Simulation summary

Q: What does LAK give for Hf3Se4Te2 (P-3m1)?
A: The N(E) within ~0.2 eV of EF is 0.168 states/eV per atom.

Task: estimate the r2SCAN result for CrMoO6 (P21/m).
Answer: hole effective mass (harmonic mean over directions) 2.085 m₀

Q: What does AM05 give for GeBi2SeTe3 (Imm2)?
A: The formation energy per atom is -0.09 eV atom⁻¹.

Q: What does PBE give for SbAl2PAs2 (Imm2)?
A: The calculated Eg is 0.00 eV.

Q: What does MACE-MPA-0 (machine-learned potential) give for NdIrAuSi3 (P-6m2) (remark: without LO-TO splitting)?
A: The highest phonon wavenumber at q = 0 (without LO–TO splitting) is 331 cm⁻¹.

Task: estimate the PBE result for Ga6P5As (R3).
Answer: volume 21.3 Å³ per atom

Q: What does PBE give for W3GeSi5 (Fmm2) (P = 12 GPa)?
A: The volume is 13.3 Å³ per atom.

Q: What does GW (G0W0@PBE) give for MgBrI (P3m1) (under uniaxial strain of +1.6% in the [11-20] direction, other dimensions fixed)?
A: The calculated Eg is 4.84 eV.

Q: What does PET-OMAD-S (machine-learned potential) give for Cu3Au-type AuAg3?
A: The GH is 41.59 GPa, the VRH-averaged elastic modulus E is 112.1 GPa, the elastic constant C11 is 161.4 GPa, the elastic constant C12 is 103.4 GPa and the elastic constant C44 is 52.93 GPa.

Q: What does PBEsol give for CeO (Fm-3m) (-1.5% biaxial strain in the (111) plane)?
A: The unit cell dimension a is 4.891 Å, the ρ is 8.868 g/cm³, the average nearest-neighbor distance is 2.446 Å, the shortest O–X distance (X in the first shell) is 2.446 Å, the longest O bond length in the first coordination shell is 2.446 Å and the strain along the (111) plane normal is 1.580 %.
Measurements on unstrained CeO (Fm-3m) find a = 5.089 Å (powder) and a density of 7.9 g/cm³.

Q: What does MACE-MPA-0 (machine-learned potential) give for rutile-type iridium(IV) oxide (under biaxial strain of +0.5% in the (110) plane) (remark: without LO-TO splitting)?
A: The highest phonon wavenumber at q = 0 (without LO–TO splitting) is 655 cm⁻¹.
Experiment gives unstrained IrO2 (rutile, P42/mnm) a highest zone-centre phonon of 752 cm⁻¹ (Raman scattering).

Q: What does PBEsol give for Sc4InN5 (I4/m) (under biaxial strain of +2% in the (001) plane)?
A: The volume is 11.7 Å³ per atom.

Task: estimate the PBEsol result for RhCo (R-3m).
Answer: magnetic moment 1.08 Bohr magnetons per atom

Q: What does PBEsol give for Cs4BaBr6 (R-3c) ([11-20] axis strained uniaxially by +2.4%)?
A: The electron effective mass is 0.35 m₀.

Task: estimate the r2SCAN result for YCu2Er (Fm-3m) (on the lattice of YCu2In).
Answer: bulk modulus B 122 GPa

Q: What does PBEsol give for dimanganese antimonide (P4/nmm) (without spin polarization)?
A: The unit cell dimension a is 3.855 Å, the unit-cell edge length c is 5.840 Å, the ρ is 8.866 g/cm³ and the average nearest-neighbor distance is 2.421 Å.
Measurements on Mn2Sb (C38, P4/nmm) find a = 4.08, c = 6.55 Å. Measurements on Mn2Sb (tetragonal, P4/nmm) find a density of 7 g/cm³ (298 K).